DFT results

| formula | space group | case | method | remark | result | observed |
|---|---|---|---|---|---|---|
| CoNiSi2Ti2 | Pmc21 | - | HISS | - | computed electronic band gap 0.00 eV | - |
| AuLa2LiO2Te2 | P-4m2 | N at the O position (site 2 of 2), 1 of 8 replaced | SevenNet-l3i5 (machine-learned potential) | - | energy of substitution 3.94 eV | - |
| D024 Pd3Ti | - | As at the Ti position (site 2 of 2), with 25% arsenic | HSE06 | - | density of states N(E) averaged over approximately EF ± 0.4 eV 0.342 states/eV per atom | - |
| Mo3Se4 | R-3 | B substituting for Se (3-fold site), 1 in 16 | HSE06 | doubtful: it includes the strain energy of another functional's geometry | energy of substitution 3.37 eV | - |
| AlGa | Amm2 | Cd substituting for Al (next to 8 Al and 2 Ga), 1 in 15 | LDA | - | density of states N(E) averaged over approximately EF ± 0.4 eV 0.373 states/eV per atom | - |
| Li2NbO6Ta | Pmm2 | F at the O position (next to 1 Nb), 1 of 18 replaced | PBEsol | doubtful | net spin magnetic moment per cell 0.111 μB; max. atomic spin moment ms 0.030 μB | - |
| Ti3Ir2Pd | P4/mmm | (110) surface, 8.1 Å film | LDA | - | computed electronic band gap 0.00 eV | - |
| GePtZr2 | - | (010) film, thickness ≈ 8 Å, indices referred to the ordered cell, Au substituted for the outermost Pt | PBEsol | - | mean nearest-neighbour distance 2.656 Å; vertical distance between the top and bottom atoms 6.143 Å; first-neighbor distance from a substitutional site to the film's host atoms 2.770 Å | - |
| CaYPd5Ge2 | P4/mmm | - | r²SCAN | - | density of states N(E) averaged over approximately EF ± 0.4 eV 0.460 states/eV per atom | - |
| Fe4ScSi2 | P42/mnm | (0 0 1) slab, 9.3 Å thick layer | r²SCAN | - | net spin moment 1.21 μ_B/atom | - |
| Li2PtH6 | Fm-3m | (111) surface, 15.3 Å film | HISS | - | computed direct band gap 4.908 eV | - |
| HgMgTe3Zn | Cm | (0 1 0) slab, 4.5 Å thick layer | PBEsol | - | E_vac − E_CBM 3.37 eV | - |
| NiRuY2 | Fm-3m | (1 1 0) slab, 9.5 Å thick layer | r²SCAN+rVV10 | - | vacuum work function 3.56 eV | - |
| Ag2Au5In3 | C2/c | - | MACE-MPA-0 (machine-learned potential) | - | bulk modulus B0 74 GPa | - |
| AlCCo2Y | Cmcm | (1 0 0) slab, 7.6 Å thick layer | r²SCAN | - | mean nearest-neighbour distance 2.018 Å; slab thickness between the outermost nuclei 5.959 Å; min. internuclear distance 1.699 Å | - |
| HgS2Zn | Pna21 | - | HSE06 | - | computed largest eigenvalue gap in the neighborhood of the Fermi level 1.722 eV; computed electronic gap between occupied and empty levels 1.722 eV | - |
| zinc-blende cadmium selenide | - | (1 1 0) slab, 6.5 Å thick layer | LDA | - | E_vac − E_VBM 5.69 eV | CdSe (phase not stated): ionisation energy 6.62 eV (single crystal, (110) face, 1x1 surface) |
| InLaRu | P-62m | (10-10) slab, 19.3 Å thick layer | r²SCAN | - | density of states N(E) averaged over approximately EF ± 0.2 eV 0.590 states/eV per atom | - |
| BeCdZnTe3 | P3m1 | (11-20) surface, 8.5 Å film | PBEsol | - | E_vac − E_VBM 5.31 eV | - |
| SbSeCl | R-3m | - | HSE06+D3 | - | computed direct band gap 1.401 eV; hole effective mass (harmonic mean over directions) 1.333 m_e | - |
| Ge3Si13 | P1 | neutral missing Si atom (site 3 of 7), 32-atom cell, Si-rich growth conditions | PET-OMat-S (machine-learned potential) | - | E_f 3.26 eV | - |
| LaPdCuSn2 | P4/nmm | (100) surface, 4.5 Å film | HSE06 | doubtful: it includes the strain energy of another functional's geometry | surface formation energy 1.02 J/m² | - |
| Bi2CaNbO8 | Cmmm | (0 1 0) slab, 3.6 Å thick layer | r²SCAN | - | surface formation energy 1.16 J/m² | - |
| WAlO4 | Cmmm | Lu substituting for W, 25% Lu | r²SCAN+SOC | - | density of states N(E) averaged over approximately EF ± 0.4 eV 0.129 states/eV per atom | - |
| RuYZn2 | I4/mmm | (1 0 0) slab, 8.0 Å thick layer | HSE06 | - | computed electronic band gap 0.00 eV | - |
| Al3Ga2In2Sb7 | P1 | As at the Sb position (site 3 of 7), 1 of 14 replaced | r²SCAN | - | energy of substitution -0.28 eV | - |
| Ca2RuZn6 | P-3m1 | - | PET-OMAD-S (machine-learned potential) | without LO-TO splitting | top zone-centre optical mode 226 1/cm | - |
| Ge4NiPt3Ti4 | P-4m2 | Sb at the Ge position (4-fold site), 1 of 16 replaced | PET-OMat-S+D3(BJ) (machine-learned potential) | - | energy of substitution 0.33 eV | - |
| Ag5As2CuS8 | C2 | - | rMS-RPBEl | doubtful: it includes the strain energy of another functional's geometry | mixing enthalpy with respect to I-42m Cu3AsS4 and I-42m Ag3AsS4 3.576 meV atom⁻¹ | - |
| strontium magnesium molybdate | P-1 | As at the O position (site 1 of 3), 1 of 18 replaced | PBEsol | - | computed largest eigenvalue gap in the neighborhood of the Fermi level 0.358 eV; computed electronic gap between occupied and empty levels 0.000 eV | undoped Sr2MgMoO6 (P-1): optical gap 2.7 eV (at room temperature, from the onset of optical absorption) |
| Cd2In2O5 | R3m | (11-20) surface, 3.5 Å film | MACE-MPA-0 (machine-learned potential) | - | surface formation energy 0.61 J/m² | - |
| AgAu2SrZn2 | P-3m1 | (10-10) slab, 15.4 Å thick layer | r²SCAN+SOC | - | density of states N(E) averaged over approximately EF ± 0.2 eV 0.345 states/eV per atom | - |